DFT results

Q: What does GW (G₀W₀@PBE) give for KI (P63/mmc, #194) (at 1 GPa)?
A: The calculated Eg^dir is 6.137 eV.
Measurements on KI (Fm-3m) at ambient pressure find a band gap of 6.3 eV (direct).

Task: estimate the MACE-MPA-0 (machine-learned potential) result for LaCuTi2O6 (P4/mmm, #123).
Answer: lowest zone-center optical phonon frequency (negative if imaginary) -77.57 1/cm

Q: What does PET-OMAD-S (machine-learned potential) give for TiN (+1.5% uniaxial strain along [110], other dimensions held) (remark: without LO-TO splitting)?
A: The highest optical phonon frequency at Γ is 535 1/cm.

Task: estimate the DFT-PBE result for Ba2TiNbO6 (P4/mmm, #123) (+1% uniaxial strain along [100]).
Answer: cell volume per atom 14 Å³/atom

Q: What does PET-OMAD-S (machine-learned potential) give for ZrGe2Si3N8 (C2)?
A: The cell volume per atom is 11 Å³/atom.

Task: estimate the DFT-PBE result for ordered Sn0.75Si0.25O2 (R-3, #148) (remark: without LO-TO splitting).
Answer: highest optical phonon frequency at Γ 686 1/cm

Task: estimate the rev-vdW-DF2 result for Ge4SSe2Te (Pm, #6) (+0.5% uniaxial strain along [010]).
Answer: hole effective mass (harmonic mean over directions) 0.505 m_e, elastic strain energy 0.096 meV/atom and uniaxial tensile stress (negative in compression) 0.257 GPa

Task: estimate the DFT (LDA) result for As4AlGaN3P3 (P3m1).
Answer: crystal density 4.064 g/cc, average distance from each atom to its closest neighbor 2.119 angstrom, lattice parameter a 3.262 angstrom, c-axis lattice parameter 47.12 angstrom and d_avg (As site to first-shell neighbours) 2.363 angstrom

Q: What does DFT-PBEsol give for Hf2NbO6 (P-3m1, #164)?
A: The cell volume per atom is 11 Å³/atom.

Task: estimate the MACE-MPA-0 (machine-learned potential) result for Y2Pt2BiSb (R3m, #160).
Answer: lowest zone-center optical phonon frequency (negative if imaginary) 57.59 1/cm

Task: estimate the DFT-PBE result for HgIn (R-3m, #166).
Answer: density of states within about 0.2 eV of the Fermi energy 0.425 states/eV per atom and average vF 11.99 10⁵ m/s

Task: estimate the rev-vdW-DF2 result for Ge4S2SeTe (Pmm2, #25).
Answer: hole effective mass (harmonic mean over directions) 0.123 m_e

Q: What does DFT (r2SCAN) give for AlGaB2N4 (Amm2, #38) (remark: doubtful)?
A: The electron effective mass is 0.47 m_e.

Q: What does MACE-MPA-0+D3(BJ) (machine-learned potential) give for MgZn2O3 (P3m1) (-1.5% biaxial strain in the (10-10) plane)?
A: The elastic strain energy is 2.916 meV/atom and the half-trace of the in-plane stress tensor (compression negative) is -2.561 GPa.

Q: What does rigid-ion Morse (force field) give for Mg4Zn3O7 (R-3m, #166)?
A: The elastic stiffness c44 is 102.1 GPa, the ν_VRH is 0.251, the longitudinal sound velocity vl (polycrystalline) is 7.856 km s⁻¹, the shear sound speed (polycrystalline) is 4.529 km s⁻¹ and the θD^el is 711.4 K.

Q: What does GW (G₀W₀@PBEsol) give for MgZn3O4 (P3m1) (+3% uniaxial strain along [0001])?
A: The calculated Eg^dir is 2.417 eV.
Measurements on MgZn3O4 (alloy, P63mc) find a band gap of 3.83 eV (film, optical absorption).